| Crystal | Space group | Method | Remark | Volume [Å³ per atom] | lab value |
|---|---|---|---|---|---|
| La3MnInS7 | P63 | r²SCAN | not the ground state | 24.0 | - |
| zinc-blende GaN | F-43m | r²SCAN | - | 11.4 | GaN (P63mc): volume 11.52 Å³/atom (diffraction) |
| W2Au10Zn3Pd | Amm2 | MACE-MPA-0 (machine-learned potential) | - | 17.0 | - |
| TaRh3 | R-3m | GGA-PBEsol | - | 14.2 | TaRh3 (Pm-3m): volume 14.38 Å³/atom (diffraction) |
| VAl12 | Im-3 | r2SCAN+rVV10 | - | 16.3 | - |
| hexagonal diamond (C) | - | PET-OMAD-S+D3(BJ) (machine-learned potential) | - | 5.6 | volume 5.56 Å³/atom (diffraction) |
| Sr5CaNi3Si9 | Amm2 | r²SCAN | - | 21.5 | - |
| Ca2CdI6 | C2/m | PET-MAD-S 1.6+D3(BJ) (machine-learned potential) | - | 38.5 | - |
| La4Te2SeS5 | P1 | GGA-PBEsol | - | 24.7 | - |
| SrIn2P2 | R-3m | GGA-PBEsol | - | 25.7 | SrIn2P2 (P63/mmc): volume 25.86 Å³/atom (90 K, diffraction) |
| MgRhPdZn | F-43m | r²SCAN | - | 14.2 | - |
| LuWN3 | R3c | r²SCAN | - | 12.1 | - |
| Mo4InGeC2 | P-6m2 | r²SCAN | - | 14.0 | - |
| MoPt | P4/mmm | MACE-MPA-0 (machine-learned potential) | - | 15.4 | - |
| Pt8Te | I4/mmm | GGA-PBEsol | - | 15.7 | - |
| LaTiSi | P4/nmm | SCAN+rVV10 | - | 22.5 | - |
| Ti6CuTe2 | P-62m | SG4 | - | 17.1 | - |
| SrWO4 | P2/c | r²SCAN | - | 14.0 | - |
| Co7Cu2Ag | Amm2 | GGA-PBEsol | - | 11.2 | - |
| Sn2AsTe | R-3m | GGA-PBEsol | - | 26.8 | - |
| GeS2 | Fdd2 | GGA-PBEsol | - | 27.5 | volume 24.82 Å³/atom (diffraction) |
| PtCu6 | R-3 | GGA-PBEsol | - | 11.9 | - |
| Zr4Ag3 | I4/mmm | GGA-PBEsol | - | 19.9 | - |
| AuBi | P63/mmc | r²SCAN | - | 25.6 | - |
| Ca2Mg3La | P4/mmm | MACE-MPA-0 (machine-learned potential) | - | 31.2 | - |
| Mg4In3Al | P4/mmm | MACE-MPA-0 (machine-learned potential) | - | 22.5 | - |
| Ga4N3P | Pm | r²SCAN | - | 13.4 | - |
| Ca2Ni2Ge | C2/c | GGA-PBEsol | - | 18.4 | - |
| HgZn4S2Se3 | Cm | r²SCAN | - | 22.7 | - |
| Y3Sn7 | Cmmm | r²SCAN | - | 26.1 | - |
| Ti2Ni | Fmmm | GGA-PBEsol | doubtful: it relaxed to a cell whose proportions differ from the given one's by over 8% | 14.1 | Ti2Ni (Fd-3m): volume 14.94 Å³/atom (diffraction) |
| Sr2CN2F2 | P-3m1 | r²SCAN | - | 16.8 | - |